Compound  Symmetry  System  lab value  Theory  Remark  ω_max(Γ) [cm⁻¹]
Ru₆Ti₂B  Fm3̄m  -  -  GGA-PBEsol  without LO-TO splitting  652
IrMo  Cmmm  -  -  HSE12s  doubtful: it relaxed to a cell whose proportions differ from the given one's by over 8%; without LO-TO splitting  281
Ba2FeWO6  Fm-3m  -  -  PET-OMat-S (machine-learned potential)  without LO-TO splitting  763
Ta2ZnAl  Amm2  +3% biaxial strain in the (001) plane  -  GGA-PBEsol  without LO-TO splitting  356
SnTiS₂Se₂  P3̄m1  pressure: 6 GPa  -  rVV10  without LO-TO splitting  354
Hg2SeTe  Pmc21  -  -  GGA-PBEsol  without LO-TO splitting  166
beta-silicon carbide  -  -  highest zone-centre phonon = 797.5 cm⁻¹ (3C (zinc blende), 292 K, FTIR reflectance)  EDIP (force field)  without LO-TO splitting  1094
D019 Co₃Mo  -  -  -  EAM (force field)  without LO-TO splitting  290
WZr  Fd3̄m  -  -  GGA-PBEsol  without LO-TO splitting  206
Ga₂Au₂Ba  I4/mmm  -  -  SOGGA  without LO-TO splitting  171
TaZr₂C₃  P3̄m1  -  -  r²SCAN  without LO-TO splitting  642
AlGaLa  P6̄m2  -  -  WC  without LO-TO splitting  330
L12 ZrPt3  Pm-3m  -  -  PET-OMAD-S (machine-learned potential)  without LO-TO splitting  170
RuGa2  Fddd  +1% biaxial strain in the (100) plane  -  GGA-PBEsol  without LO-TO splitting  283
GeSi₄  C2/m  -  -  PET-OMAD-S (machine-learned potential)  without LO-TO splitting  492
AgAuSr₂  P4/mmm  -  -  HSE  without LO-TO splitting  120
In₂CO  R3̄m  -  -  GGA-PBEsol  without LO-TO splitting  527
indium niobate (InNbO₄)  P2/c  under +3% shear between [100] and [010]  unstrained InNbO4 (P2/c): highest zone-centre phonon = 817 cm⁻¹ (powder, Raman spectroscopy)  GGA-PBEsol  without LO-TO splitting  791
Ga₆InN₄Sb₃  Cm  -  -  GGA-PBEsol  without LO-TO splitting  707
KRb₂At₃  P3̄m1  -  -  PET-MAD-S 1.6 (machine-learned potential)  without LO-TO splitting  105
Cu5SbTe2  I4/mmm  on the lattice of Ni5SbTe2  -  r2SCAN+rVV10  without LO-TO splitting  222
AlInCl₆  C2  (001) in-plane biaxial strain of +0.5%  -  PET-MAD-S 1.6+D3(BJ) (machine-learned potential)  without LO-TO splitting  372
CuNi₇  Fm3̄m  keeping the Ni₇Ag lattice  -  GGA-PBEsol  without LO-TO splitting  270
Ga₂In₂AsSb₃  P4̄m2  keeping the In₂Al₂AsSb₃ lattice  -  GGA-PBEsol  without LO-TO splitting  213